First-principles data

Calculations on CaTiF6 [Fm-3m] (+1% biaxial strain in the (001) plane) with HSE06+BSE yield an EB of the lowest-lying direct exciton of 3.808 eV, a photon energy of the first optically allowed exciton resonance of 4.431 eV and a BSE refractive index at 589 nm of 1.559.

Calculations on Pt3SSe5 [P31m, #157] (under uniaxial strain of +1% in the [11-20] direction) with r²SCAN+D3(BJ) yield a theoretical band-gap energy of 0.0 eV.

With PBEsol, we obtain for Rh4NiCu5 [P3m1, #156] ((0001) in-plane biaxial strain of +0.5%) a perpendicular strain ε⊥ along the (0001) normal of -0.375 %.

With r²SCAN+D3(BJ), we obtain for C2H8Cl2N4O2Zn [P-1] an electron effective mass of 0.66 m0.

Measurements on LiOH (P4/nmm) find a volume of 9.08 Å³/atom (diffraction). Calculations on LiOH [R3m] with r2SCAN yield a volume of 8 A^3/atom.

Calculations on Fe3Co3PdNi5 [Pmm2] (at 12 GPa) with r2SCAN yield a magnetization M of 1.5 μB per atom.

With PET-OMat-S (machine-learned potential), we obtain for Mo2AuSe4 [Fd-3m, #227] (constrained to the Cr2AuSe4 lattice) a bulk elastic modulus of 77 GPa.

With PET-OMat-S (machine-learned potential), we obtain for Ta5Rh4Co [P4/mmm, #123] a minimum optical phonon frequency ω_min at the Γ point (imaginary modes negative) of 42.42 cm-1.

Calculations on Cs2KMoF6 [Fm-3m, #225] with LDA yield a magnetization M of 0.3 μB per atom.

With PBEsol+DMFT, we obtain for CuS2C2O6F6 [P-1] a largest long-lived d-shell local moment in the paramagnetic state of 0.953 Bohr magnetons and a max. instantaneous d moment of 0.982 Bohr magnetons.

Calculations on NaMg2AlSeS3 [Cm, #8] ((010) in-plane biaxial strain of +2%) with r2SCAN yield a theoretical band-gap energy of 3.6 eV.

Calculations on Sc2FeAg [P4/mmm] with SevenNet-0 (machine-learned potential) yield a formation energy of -0.3 eV per atom.